DFT results

When orthorhombic Ag6GaSb (Pmm2) is calculated with DFT-PBEsol, the volume is 17.5 Å^3/atom.
We ran CHGNet 0.3.0 (machine-learned potential) on rhombohedral InBiNi2O6 (R3) and found that its volume is 12.0 Å^3/atom.
We ran PET-MAD-S 1.6 (machine-learned potential) on orthorhombic RuW2NbO8 (Cmmm) (external pressure of 9 GPa) and found that its volume is 10.8 Å^3/atom.
Measurements on BaFBr (P4/nmm) find a volume of 25.20 Å³/atom (diffraction). When PbFCl-type BaFBr is calculated with CHGNet 0.3.0 (machine-learned potential), the volume is 26.4 Å^3/atom.
In experiments on Nb (Im-3m), the volume is 17.98 Å³/atom (diffraction). We ran revTPSS on niobium (Nb) and found that its volume is 18.0 Å^3/atom.
We ran EAM (force field) on orthorhombic Ta4PtAl11 (C222) (remark: doubtful: it relaxed to a cell whose proportions differ from the given one's by over 8%) and found that its volume is 17.8 Å^3/atom.
In the lab, Si3N4 (P63/m) shows a volume of 10.39 Å³/atom (150 K, diffraction). When gamma-silicon nitride (Fd-3m) is calculated with DFT-PBEsol, the volume is 8.3 Å^3/atom.
When tetragonal zirconium titanate (ZrTiO4) (I-4m2) (under biaxial strain of -1% in the (001) plane) is calculated with PET-OMat-S+D3(BJ) (machine-learned potential), the volume is 12.8 Å^3/atom.
As measured, SrTiO3 (Pm-3m) at ambient pressure has a volume of 11.91 Å³/atom (diffraction). When cubic SrTiO3 (Pm-3m) (at 20 GPa) is calculated with DFT-PBEsol, the volume is 10.8 Å^3/atom.
We ran DFT-PBEsol on tetragonal BaSrZrTiO6 (I-4) and found that its volume is 13.2 Å^3/atom.
When tetragonal Cs2SnClI5 (I4mm) (external pressure of 1 GPa) is calculated with PET-OMat-S (machine-learned potential), the volume is 42.6 Å^3/atom.
We ran PET-OMat-S (machine-learned potential) on tetragonal MnFe2Al (I4/mmm) (external pressure of 12 GPa) and found that its volume is 10.9 Å^3/atom.